DFT results

Task: estimate the r2SCAN result for Cu3 O4 Pd1 [C2/c, monoclinic].
Answer: enthalpy of formation -0.73 eV atom⁻¹

Task: estimate the r2SCAN result for Hg2 K1 La1 O4 [C2/m, monoclinic].
Answer: enthalpy of formation -1.71 eV atom⁻¹

Q: What does PBE give for Ge2 Li1 Sr1 [Pnma, orthorhombic]?
A: The density is 4.27 g cm⁻³, the decomposition energy (negative if stable) is 9 meV/atom, the atomization energy per atom is 3.20 eV atom⁻¹ and the DOS at E_F is 0.40 per eV per atom.

Task: estimate the r2SCAN result for LiLu3Mg2Ga3 [Amm2].
Answer: cell volume per atom 20.7 Å³/atom

Q: What does PBE give for LaGdAsTe [P21/m]?
A: The enthalpy of formation is -1.59 eV atom⁻¹.

Task: estimate the r2SCAN with independent particles and HSE06's gap, where absorption reaches 1 per μm result for fluorite-type barium fluoride (gap: HSE06, wavelength: 220, thickness: 500) (remark: by direct transitions alone, 0.12 eV above the indirect gap).
Answer: optical absorption edge taken at α = 1 μm⁻¹ 8.88 eV

Task: estimate the r2SCAN result for B4 Re2 Sc1 W3 [P4_2/mmc, tetragonal].
Answer: net magnetic moment μ 0.00 Bohr magnetons per atom

Q: What does r2SCAN+rVV10 give for Mn4 P3 Sb1 Sr2 [P4mm, tetragonal]?
A: The cell volume per atom is 20.9 Å³/atom.

Task: estimate the r2SCAN+rVV10 result for MnSc2Se4 [Fd-3m].
Answer: calculated band gap 1.25 eV

Task: estimate the r2SCAN result for Nb3 O6 Sr1 [Immm, orthorhombic].
Answer: maximum local moment m_max 0.14 Bohr magnetons, saturation magnetization 0.06 T, magnitude of the spin polarization at the Fermi level 16 % and FM stabilisation energy against the most favourable competing order 10.7 meV per magnetic atom

Task: estimate the r2SCAN+rVV10 result for thorium nitride fluoride [R-3m, rhombohedral].
Answer: bulk modulus B 154 GPa

Q: What does r2SCAN give for Au1 Lu1 [Pnma, orthorhombic]?
A: The bulk modulus B is 100 GPa.

Q: What does r2SCAN give for ScMn2 [Ama2]?
A: The net magnetic moment μ is 0.00 Bohr magnetons per atom.

Q: What does PBE give for chromium(VI) oxide [R3m, rhombohedral]?
A: The cell volume per atom is 18.3 Å³/atom.
As measured, CrO3 (Ama2) has a volume of 14.71 Å³/atom (diffraction).

Task: estimate the r2SCAN result for Na3ScF6 [P21/c].
Answer: bulk modulus B 49 GPa
In the lab, it shows a bulk modulus of 46 GPa (single crystal, high-pressure single-crystal X-ray diffraction).

Q: What does PBE give for Y7FeGe [Immm]?
A: The cell volume per atom is 28.0 Å³/atom.

Q: What does r2SCAN give for Rb2RaF4 [Pbam]?
A: The net magnetic moment μ is 0.00 Bohr magnetons per atom.

Q: What does PBE give for ZrIr [Pnma]?
A: The enthalpy of formation is -0.87 eV atom⁻¹.

Task: estimate the r2SCAN+U result for Ag3 Cl8 Ni1 [R-3, rhombohedral].
Answer: density 3.89 g cm⁻³ and decomposition energy (negative if stable) 23 meV/atom

Task: estimate the PBE result for K8 Te7 [P-6m2, hexagonal].
Answer: enthalpy of formation -0.86 eV atom⁻¹

Q: What does r2SCAN give for Al2 Mg1 Ni4 Sn1 [P4/mmm, tetragonal]?
A: The cell volume per atom is 13.1 Å³/atom.

Q: What does PBE0 give for Co3(PO4)2(OH)2 [P-1]?
A: The electronic band gap at the PBE0 level is 3.76 eV.

Task: estimate the r2SCAN result for As3 Be3 Sc1 [R-3, rhombohedral].
Answer: net magnetic moment μ 0.00 Bohr magnetons per atom

Task: estimate the PBE result for Fe1 Si1 Tc2 [Fm-3m, cubic].
Answer: maximum local moment m_max 2.33 Bohr magnetons, saturation magnetization 0.00 T, magnitude of the spin polarization at the Fermi level 0.0 % and FM stabilisation energy against the most favourable competing order -18 meV per magnetic atom